PBEsol run on WCuAl in Imma finished: cell volume per atom = 13.2 Å³ per atom
PBEsol run on K2CdSnI6 in R3, No. 146, -1% biaxial strain in the (0001) plane finished: cell volume per atom = 40.9 Å³ per atom
HSE06 run on Tl2ZnF4 in I4/mmm, No. 139, -1% biaxial strain in the (001) plane finished: cell volume per atom = 17.4 Å³ per atom
PBEsol run on CoPtNi4Si6 in Pmm2 finished: cell volume per atom = 11.8 Å³ per atom
PET-OMat-S (machine-learned potential) run on stannite Cu2ZnGeS4 in I-42m finished: cell volume per atom = 19.0 Å³ per atom
r²SCAN run on SrCrF6 in R-3m, No. 166 finished: cell volume per atom = 12.5 Å³ per atom; vs observed: volume = 12.52 Å³/atom (diffraction)
r²SCAN run on BaMgCu2P2 in P-3m1, +3% biaxial strain in the (10-10) plane finished: cell volume per atom = 19.4 Å³ per atom
HSE06 run on LiIn2Se3I in Cm, No. 8 finished: cell volume per atom = 30.8 Å³ per atom
PET-OMat-S (machine-learned potential) run on HfZr2Pt4Ge2Si2 in Immm, No. 71 finished: cell volume per atom = 16.8 Å³ per atom
rev-vdW-DF2 run on HfTe2 in P63mc finished: cell volume per atom = 30.4 Å³ per atom
PBEsol run on Na3InCl6 in R3, No. 146 finished: cell volume per atom = 24.8 Å³ per atom
PBEsol run on Nb3WPt4Si4 in Pm, No. 6 finished: cell volume per atom = 14.9 Å³ per atom
OFR2 run on LaIrSi in P2_13, No. 198, at 0.5 GPa finished: cell volume per atom = 21.5 Å³ per atom; vs observed: LaIrSi (P213) at ambient pressure: volume = 21.47 Å³/atom (diffraction)
PBEsol run on La2Pd3CuGa4 in P-4m2, No. 115, -2.4% uniaxial strain along [100] finished: cell volume per atom = 18.8 Å³ per atom
PBEsol run on Pb5Ge4Si7 in Pm, No. 6 finished: cell volume per atom = 25.6 Å³ per atom
r²SCAN run on La3Pd4Pb4 in Immm, No. 71 finished: cell volume per atom = 25.6 Å³ per atom